First-principles data

Zn2SSe (P3m1) by r²SCAN+D3(BJ) → softest optical mode frequency at q = 0 (negative if unstable) 46.82 cm⁻¹
cubic SrF2 (Fm-3m) by PBE+D3 → softest optical mode frequency at q = 0 (negative if unstable) 206.6 cm⁻¹, orientationally averaged electronic relative permittivity ε_r,∞ 2.228, polarization-averaged long-wavelength refractive index 1.493, linear birefringence (e-ray index minus o-ray index) 0.000 [experimental value: electronic permittivity = 2.07 (on a single crystal), refractive index = 1.459 (at 300 nm)]
TaZrSi2 (R-3m) by MACE-MPA-0 (machine-learned potential) → softest optical mode frequency at q = 0 (negative if unstable) 133.8 cm⁻¹
Li2PdO2 (Immm), -2.25% uniaxial strain along [010] by GGA-PBEsol → softest optical mode frequency at q = 0 (negative if unstable) 207.9 cm⁻¹, orientationally averaged electronic relative permittivity ε_r,∞ 5.520
InGa3TeSe3 (P3m1), under an applied pressure of 6 GPa by PBE+D3(BJ) → softest optical mode frequency at q = 0 (negative if unstable) 31.46 cm⁻¹
SnSe, atomically thin sheet, strained +2% along both in-plane axes by GGA-PBEsol → softest optical mode frequency at q = 0 (negative if unstable) 37.98 cm⁻¹
W2S3Se (P3m1), ε_biax = +0.5% in the (0001) plane by PBE+D3(BJ) → softest optical mode frequency at q = 0 (negative if unstable) 28.20 cm⁻¹, orientationally averaged electronic relative permittivity ε_r,∞ 12.12, polarization-averaged long-wavelength refractive index 3.481
zinc-blende GaN (F-43m), +0.5% uniaxial strain along [111] by MACE-MPA-0 (machine-learned potential) → softest optical mode frequency at q = 0 (negative if unstable) 493.4 cm⁻¹